formula & symmetry & theory & calculated band gap [eV] & experimental value \\
\hline
orthorhombic KCr$_3$F$_9$ (potassium chromium fluoride) & Amm2 & hybrid DFT (HSE06) & 0.00 & - \\
Hf4ZnGe & P4/mcc & DFT (r2SCAN) & 0.00 & - \\
tetragonal YAgAuSi$_2$ (yttrium silver gold silicide) & I$\bar{4}$m2 & DFT (r2SCAN) & 0.00 & - \\
KAc2Cl7 & R-3m & hybrid DFT (HSE06) & 6.37 & - \\
rhombohedral PtBi$_2$Te (platinum bismuth telluride) & R$\bar{3}$m & hybrid DFT (HSE06) & 0.00 & - \\
orthorhombic SrSi$_6$N$_8$ & Imm2 & hybrid DFT (HSE06) & 4.46 & band gap = 3.6 eV (powder, diffuse reflectance edge) \\
tetragonal Ba$_4$SnAs$_4$ (barium tin arsenide) & P4$_2$/nmc & hybrid DFT (HSE06) & 0.84 & - \\
RbK₂AcF₆ & C2/m, No. 12 & hybrid DFT (HSE06) & 7.39 & - \\
cubic intermetallic ZrRuIrGa & F$\bar{4}$3m & hybrid DFT (HSE06) & 0.29 & - \\
monoclinic K$_3$ScIn$_2$O$_6$ (potassium scandium indium oxide) & C2/m & hybrid DFT (HSE06) & 4.23 & - \\
NpSeI & Pmmn & hybrid DFT (HSE06) & 2.26 & - \\
tetragonal Ni$_5$Zn$_2$Ge (nickel zinc germanide) & I4/mmm & hybrid DFT (HSE06) & 0.00 & - \\
triclinic La$_5$Mo$_4$O$_{16}$ (lanthanum molybdenum oxide) & P1 & hybrid DFT (HSE06) & 1.54 & - \\
monoclinic Rb$_2$SrPaSe$_4$ (rubidium strontium protactinium selenide) & P2/m & r2SCAN+rVV10 & 0.88 & - \\
monoclinic intermetallic Ti$_3$Pd$_7$ & C2/m & DFT (r2SCAN) & 0.00 & - \\
hexagonal BaMnS$_3$ (barium manganese sulfide) & P6$_3$/mmc & hybrid DFT (HSE06) & 0.62 & - \\
C10H8Br2N2Zn & P-1 & hybrid DFT (HSE06) & 3.62 & - \\
TlHgBrF2 & P21/m & hybrid DFT (HSE06) & 2.57 & - \\
BiAlO3 & I4/mcm & hybrid DFT (HSE06) & 2.65 & - \\
BaLaIrO6 & P312 & hybrid DFT (HSE06) & 0.42 & - \\
trigonal SrCrTeO$_6$ & P$\bar{3}$1c & hybrid DFT (HSE06) & 2.90 & - \\
triclinic C$_{26}$H$_{22}$Br$_2$N$_2$O$_2$ & P$\bar{1}$ & hybrid DFT (HSE06) & 2.77 & - \\
trigonal indium(III) selenide & P$\bar{3}$m1 & hybrid DFT (HSE06) & 0.61 & In2Se3 (phase not stated): band gap = 1.3 eV \\
orthorhombic Cu$_2$ZnSiTe$_2$S$_2$ & Fmm2 & DFT (r2SCAN) & 0.42 & - \\